Computed values

crystal; symmetry; system; experimental value; method; result
BiTe2Br4; P-1; Se substituting for Te (site 2 of 2), 1 in 8; -; r2SCAN+D3(BJ); "lattice constant a 7.258 Å; lattice constant b 7.605 Å; lattice constant c 9.411 Å; mean distance from the doped site to its 2 nearest neighbours 2.520 Å; change in volume per atom 1.725 %"
MnIr8 intermetallic; I4/mmm, #139; substitutional nickel on the iridium site (Ni_Ir) (next to 10 Ir and 2 Mn), site fraction 1/24; -; DFT-PBEsol; "lattice constant a 8.044 Å; lattice constant c 3.794 Å; mean distance from the doped site to its 12 nearest neighbours 2.677 Å; change in volume per atom -0.776 %"
TiTaNbMo6 intermetallic; Fmm2, #42; substitutional hafnium on the niobium site (Hf_Nb), site fraction 1/4; -; DFT-r2SCAN; "lattice constant a 4.594 Å; lattice constant b 13.34 Å; lattice constant c 9.524 Å; mean distance from the doped site to its 8 nearest neighbours 2.804 Å; change in volume per atom 0.499 %"
InGa4As2Sb3; R3m, #160; substitutional selenium on the antimony site (Se_Sb) (site 3 of 3), site fraction 1/9; -; DFT-r2SCAN; "lattice constant a 4.267 Å; lattice constant c 52.34 Å; mean distance from the doped site to its 4 nearest neighbours 2.651 Å; change in volume per atom -0.120 %"
spinel HgIn2S4; -; -; a = 10.812 Å; DFT-HSE06; "lattice constant a 7.724 Å; lattice constant c 10.92 Å"
Heusler MnCo2Ge; -; substitutional aluminum on the germanium site (Al_Ge), site fraction 1/8; -; DFT-r2SCAN; "lattice constant a 5.682 Å; mean distance from the doped site to its 8 nearest neighbours 2.473 Å; change in volume per atom -0.168 %"
CaNbB4; -; (11-20) film, about 8 Å thick; -; DFT-PBEsol; "lattice constant a 5.362 Å; lattice constant b 7.412 Å; mean distance to the nearest neighbour 1.993 Å; height between the outermost atoms 7.162 Å"
Sc4Au2CuGa intermetallic; R-3m, #166; substitutional zinc on the gallium site (Zn_Ga), site fraction 1/4; -; DFT-r2SCAN; "lattice constant a 4.728 Å; lattice constant c 23.15 Å; mean distance from the doped site to its 14 nearest neighbours 3.079 Å; change in volume per atom -0.185 %"
indium gallium antimonide InGa6Sb7; P1, #1; substitutional cadmium on the gallium site (Cd_Ga) (site 1 of 3), site fraction 1/12; -; DFT-PBEsol; "lattice constant a 6.177 Å; lattice constant b 7.564 Å; lattice constant c 9.802 Å; mean distance from the doped site to its 4 nearest neighbours 2.749 Å; change in volume per atom 0.454 %"
Cu6InO8Cl; Fm-3m; -; a = 9.166 Å (powder); DFT-r2SCAN; lattice constant a 9.093 Å
HPbSeBr; C2/m; Te substituting for Br, 1 in 6; -; r2SCAN+rVV10; "lattice constant a 11.67 Å; lattice constant b 4.295 Å; lattice constant c 9.315 Å; mean distance from the doped site to its 3 nearest neighbours 3.119 Å; change in volume per atom 1.363 %"
Al2Te2BrI; Cm, #8; substitutional phosphorus on the tellurium site (P_Te) (site 1 of 2), site fraction 1/12; -; r2SCAN+D3(BJ); "lattice constant a 15.39 Å; lattice constant b 4.080 Å; lattice constant c 7.316 Å; mean distance from the doped site to its 3 nearest neighbours 2.340 Å; change in volume per atom -2.357 %"